Simulation summary

Formula  Symmetry  System  experiment  Functional  Remark  Result
AgAsO3  R-3  -  -  AFQMC on cohesion (with the RPA's size correction)  -  AFQMC cohesive energy 3.88 eV per atom; proportion of the cohesion energy arising from correlation effects 59 %
perovskite VYO<sub>3</sub>  Pnma  -  -  r2SCAN meta-GGA  -  incompressibility 199 GPa
Mg2NiP2  P21/m  -  -  r2SCAN+rVV10  -  calculated energy band gap 0.00 eV
VSnMnO<sub>6</sub>  P2<sub>1</sub>  -  -  r2SCAN+U+rVV10  -  formation energy per atom -2.11 eV per atom
Sr3InRuO6  R-3c  -  -  r2SCAN meta-GGA  the magnetic order is undecided  net magnetic moment μ 0.09 μB per atom
Ru<sub>2</sub>Tb<sub>2</sub>O<sub>7</sub>  Fd-3m  -  -  r2SCAN+U  -  incompressibility 211 GPa
Zn<sub>2</sub>SeS  P-42c  -  -  r2SCAN+rVV10  -  density ρ 4.82 g/cc; signed distance to the hull of all other phases (positive above) 8 meV/atom; crystal binding energy relative to isolated atoms 3.18 eV per atom
FeBi<sub>2</sub>O<sub>6</sub>  P-3  -  -  r2SCAN+U  -  modulus of elasticity in shear 64 GPa; elastic modulus (E) 168 GPa
Be2SiSe4  I-4  -  -  AFQMC on cohesion (with the RPA's size correction)  -  AFQMC cohesive energy 3.95 eV per atom; proportion of the cohesion energy arising from correlation effects 37 %
Ag<sub>3</sub>Co<sub>3</sub>Y  P2<sub>1</sub>/m  -  -  r2SCAN meta-GGA  the magnetic order is undecided  largest atom-resolved magnetic moment 2.01 Bohr magnetons; magnetization 0.56 T; unsigned degree of spin polarisation at E<sub>F</sub> 36 %; min(E<sub>non</sub>-FM) − E<sub>FM</sub> 0.0 meV per magnetic atom
Al<sub>3</sub>C  R-3m  spin polarisation off  -  r2SCAN meta-GGA  -  density ρ 2.49 g/cc; crystal binding energy relative to isolated atoms 4.45 eV per atom; density of states at the Fermi level 0.274 per eV per atom
Sc<sub>2</sub>GeSe<sub>5</sub>  C2/c  -  -  r2SCAN+rVV10  -  calculated energy band gap 1.26 eV
AgRu<sub>2</sub>P<sub>3</sub>  Pm  -  -  r2SCAN+rVV10  the magnetic order is undecided  net magnetic moment μ 0.01 μB per atom
LiLa3HfTiO9  P1  -  -  r2SCAN meta-GGA  -  average volume per atom 12.8 Å³/atom
RuTiO<sub>3</sub>  R3c  -  -  r2SCAN+U  -  formation energy per atom -2.23 eV per atom
Nb6Mn6BeSi3BP  P3  double counting: fixed, bands: pbesol, kelvin: 600  -  PBEsol+DMFT at 600 K with a fixed double counting, paramagnetic  -  E<sub>g</sub> (DMFT, paramagnetic) 0.0 eV; mass enhancement m*/m from DFT+DMFT 2.18; DMFT-calculated electronic heat capacity coefficient per f.u. 65.4 mJ/(mol K²); largest long-lived local moment along one axis in paramagnetic DMFT 1.10 Bohr magnetons; maximum root-mean-square z component of the instantaneous local moment in DMFT 2.32 Bohr magnetons
NbAgO<sub>3</sub>  C2/m  -  NbAgO3 (perovskite): band gap 2.7 eV (approximate value)  G0W0 with spin-orbit coupling  -  calculated energy band gap 3.27 eV
Ti<sub>2</sub>PtTe<sub>4</sub>  P2<sub>1</sub>/m  -  -  r2SCAN+rVV10  -  average volume per atom 25.4 Å³/atom
Be<sub>3</sub>N<sub>2</sub>  Pn-3m  -  Be3N2 (Ia-3): band gap 3.8 eV (film, ellipsometry)  r2SCAN meta-GGA  -  calculated energy band gap 3.05 eV
Mg3Au2Al5  Cm  -  -  r2SCAN meta-GGA  -  density ρ 5.64 g/cc; signed distance to the hull of all other phases (positive above) 86 meV/atom; crystal binding energy relative to isolated atoms 3.23 eV per atom; density of states at the Fermi level 0.33 per eV per atom
RuZnY<sub>2</sub>O<sub>6</sub>  P2<sub>1</sub>/m  -  -  r2SCAN meta-GGA  -  density ρ 5.98 g/cc; signed distance to the hull of all other phases (positive above) 52 meV/atom; crystal binding energy relative to isolated atoms 5.91 eV per atom
BaCu3O4  Cmmm  (131) surface  -  r2SCAN meta-GGA  -  surface energy per unit area 0.85 J m-2
VMgLiO<sub>4</sub>  Cmcm  -  -  r2SCAN+rVV10  -  incompressibility 108 GPa
Li<sub>6</sub>O<sub>4</sub>  P2/m  -  -  r2SCAN meta-GGA  -  density ρ 2.11 g/cc; signed distance to the hull of all other phases (positive above) 35 meV/atom; crystal binding energy relative to isolated atoms 3.85 eV per atom